Computed values

crystal  space group  case  theory  calculated band gap E_g [eV]  observed
CsYHgSe3  Cmcm, no. 63  [010] axis strained uniaxially by +0.75%  evGW0@r2SCAN  2.71  unstrained CsYHgSe3 (Cmcm): band gap = 2.54 eV (single crystal, (001) face, single-crystal optical absorption)
SrCaBi6  Cmmm, no. 65  Cmmm-type ordering  PBEsol  0.00  -